DFT results

Cd<sub>5</sub>S<sub>2</sub>Se<sub>2</sub>Te (I-4m2), under biaxial strain of -0.75% in the (100) plane by Stillinger-Weber (force field) => atomic volume 27.4 Å³ per atom
Nb<sub>2</sub>CP (P3m1) by GGA-PBE => product of resistivity and electron mean free path in the ab plane 18.00 10⁻¹⁶ Ω m², c-axis resistivity–mean free path product 7.613 10⁻¹⁶ Ω m²
K<sub>2</sub>LiSb (Cmcm) by GGA-PBE => lowest optical phonon frequency at Γ (imaginary shown as negative) 57.77 cm^-1
K<sub>2</sub>SiO<sub>3</sub> (Cmc2<sub>1</sub>) by GGA-PBEsol (remark: without LO-TO splitting) => ω<sub>max</sub>(Γ) 985 cm^-1
wurtzite CdTe (P63mc), at 0.5 GPa by GGA-PBE => calculated band gap E<sub>g</sub> 0.65 eV [measured: CdTe (P63mc): band gap = 1.47 eV (film, UV-Vis absorption)]
PbGeCTe, sheet, -1% biaxial strain in its plane by DFT-LDA (remark: doubtful) => E<sub>vac</sub> − E<sub>F</sub> 3.51 eV
Pb4C3Ge (P-4m2), -1.5% biaxial strain in the (001) plane by PET-OMAD-S (machine-learned potential) => E<sub>strained</sub> − E<sub>unstrained</sub> 2.581 meV/atom, average of the two in-plane principal stresses (tension taken as positive) -1.295 GPa
LaYO<sub>3</sub> (P-3m1) by mBJ => hole effective mass (harmonic mean over directions) 9.033 m₀